Task: estimate the DFT-PBEsol result for Ge(In) (site 3 of 5) in monoclinic In₅AlN₂Sb₄ [Pm] (x_Ge = 20%).
Answer: density of states within about 0.4 eV of the Fermi level 0.280 states/eV per atom

Q: What does PET-MAD-S 1.6 (machine-learned potential) give for the (112̄0) surface of trigonal GaAlB₂N₄ [P3m1] (d_slab = 7.2 Å)?
A: The surface energy is 0.88 J/m2.

Task: estimate the DFT-PBEsol result for the (001) surface of Co2NiCu2 [Immm] (12.4 Å film).
Answer: surface energy 3.22 J/m2

Task: estimate the DFT-PBE result for orthorhombic TiNbSi₂ [Immm].
Answer: density of states within about 0.2 eV of the Fermi level 0.483 states/eV per atom and mean Fermi velocity 5.361 10⁵ m/s

Q: What does HSE06@PBE give for the (110) surface of B1 BaO (d_slab = 11.7 Å)?
A: The calculated smallest direct gap is 3.035 eV.
When bulk BaO (NaCl type, Fm-3m) is measured, the smallest direct gap is 3.98 eV (single crystal, 2 K, direct gap at X point).

Task: estimate the optB88-vdW result for S(Mo)⁰ in hexagonal TaMoS₄ [P6̄m2] (24-atom supercell, referenced to the pure elements) (remark: doubtful: it includes the strain energy of another functional's geometry).
Answer: formation energy 5.58 eV

Task: estimate the PBE+D3(BJ) result for Fe substituting for Mo in WMoSe4 [P-6m2] (1 in 4).
Answer: substitution energy 2.28 eV

Q: What does DFT-PBE give for the (100) surface of tetragonal CoCu₂ [I4/mmm] (d_slab = 6.1 Å)?
A: The surface energy is 2.21 J/m2.

Task: estimate the PET-OMAD-S (machine-learned potential) result for tetragonal CaZn₂Ge₂ [P4/nmm].
Answer: volume 18.7 Å³/atom
Experiment gives CaZn2Ge2 (I4/mmm) a volume of 19.23 Å³/atom (diffraction).

Q: What does DFT (r2SCAN) give for Sc3AlIn2N6 [Pmm2]?
A: The calculated band gap is 1.47 eV.

Task: estimate the DFT-PBEsol result for C(N) (next to 1 Al and 5 Sc) in orthorhombic ordered Sc₀.₇₅Al₀.₂₅N [Cmmm] (1 in every 16 substituted).
Answer: lattice constant a 6.197 Å, lattice constant b 8.818 Å, lattice constant c 3.106 Å, mean distance from the doped site to its 6 nearest neighbours 2.210 Å and change in volume per atom 0.709 %

Task: estimate the DFT-PBEsol result for the (11-20) surface of ferroelectric LiNbO3 [R3c] (7.7 Å film).
Answer: ionization energy 7.20 eV

Q: What does PET-OMAD-S (machine-learned potential) give for V(In)⁰ in rhombohedral InAlNSb [R3m] (28-atom supercell, referenced to the pure elements)?
A: The formation energy is 1.33 eV.

Q: What does DFT-PBE give for rhombohedral Li₂ZrTeO₆ [R3]?
A: The lattice constant a is 5.223 Å and the lattice constant c is 14.02 Å.
Experimentally, it has a = 5.173, c = 13.851 Å (diffraction).

Q: What does rVV10 give for S(Te) in monoclinic HfZrSe₂Te₂ [P2/m] (1 in every 8 substituted)?
A: The density of states within about 0.4 eV of the Fermi level is 0.215 states/eV per atom.

Task: estimate the PBEsol+U result for a free-standing 2D crystal of orthorhombic VCrO₂Cl₂ [Pmm2] (2-layer).
Answer: largest spin moment on one atom 2.570 μB

Q: What does DFT-PBEsol give for the (112̄0) surface of rhombohedral ordered InP₀.₈As₀.₂ [R3m] (d_slab = 8.5 Å)?
A: The ionization energy is 5.18 eV.

Task: estimate the DFT-PBE result for V(Ni)⁰ in rhombohedral CoNiCu₄ [R3̄m] (simulation box of 24 atoms).
Answer: mean outward shift of the defect site's first shell of neighbours -0.123 Å and largest shift of a host atom 0.147 Å

Task: estimate the DFT-PBE result for the (112̄0) surface of rhombohedral AgCrTe₂ [R3m] (d_slab = 8.2 Å).
Answer: work function 4.76 eV

Task: estimate the PBE0@PBE result for monoclinic ordered Ge₀.₅Si₀.₅O₂ [Pc].
Answer: calculated band gap 6.91 eV

Task: estimate the DFT (r2SCAN) result for the (112̄0) surface of trigonal SnSi₂Ge₃ [P3m1] (4.1 Å layer with hydrogen surface passivation).
Answer: electron affinity 2.83 eV

Task: estimate the SevenNet-l3i5 (machine-learned potential) result for Cd(Al) (site 1 of 2) in defect chalcopyrite ZnAl₂Se₄ (1 in every 10 substituted).
Answer: substitution energy 1.45 eV

Task: estimate the DFT-PBEsol result for CdPbO2 [P21/m].
Answer: calculated band gap 0.92 eV

Task: estimate the DFT-PBEsol result for Va(Ti)⁰ in orthorhombic HfTi₂VO₈ [Cmmm] (simulation box of 24 atoms).
Answer: mean outward shift of the defect site's first shell of neighbours 0.182 Å and largest shift of a host atom 0.329 Å

Task: estimate the DFT-PBEsol result for alpha-Ga2O3 [R-3c].
Answer: mean electronic relative permittivity 4.373, long-wavelength refractive index (mean over directions) 2.091 and birefringence (extraordinary less ordinary index) -0.030
As measured, it has an electronic permittivity of 3.69 (α, corundum). As measured, Ga2O3 (R-3c) has a refractive index of 2.01 (film, 269 nm, at 633 nm, spectroscopic ellipsometry).

Task: estimate the DFT-PBE result for Se(P) in cubic B₄P₃N [P4̄3m] (1 in every 12 substituted).
Answer: lattice constant a 4.360 Å, mean distance from the doped site to its 4 nearest neighbours 2.070 Å and change in volume per atom 1.519 %

Q: What does DFT-PBEsol give for the (112̄0) surface of hexagonal LiIr [P6̄m2] (d_slab = 5.3 Å)?
A: The calculated band gap is 0.00 eV.

Task: estimate the PW91 result for the (110) surface of L10 FeNi [P4/mmm] (d_slab = 7.0 Å) (remark: doubtful: it includes the strain energy of another functional's geometry).
Answer: surface energy 2.36 J/m2

Q: What does DFT (LDA) give for HfReS2Se2 [P-6m2]?
A: The density of states within about 0.4 eV of the Fermi level is 0.443 states/eV per atom.

Q: What does TPSS give for monoclinic Ti₂TaVGe₂Si₆ [C2]?
A: The density of states within about 0.4 eV of the Fermi level is 0.323 states/eV per atom.

Q: What does DFT-PBE give for V(O)⁰ (site 1 of 3) in orthorhombic ordered Si₀.₂₅Ge₀.₇₅O₂ [Immm] (simulation box of 36 atoms)?
A: The mean outward shift of the defect site's first shell of neighbours is -0.043 Å and the largest shift of a host atom is 0.172 Å.

Q: What does EAM (force field) give for the (100) surface of CoPdNi [I4mm] (3.9 Å film)?
A: The surface energy is 1.99 J/m2.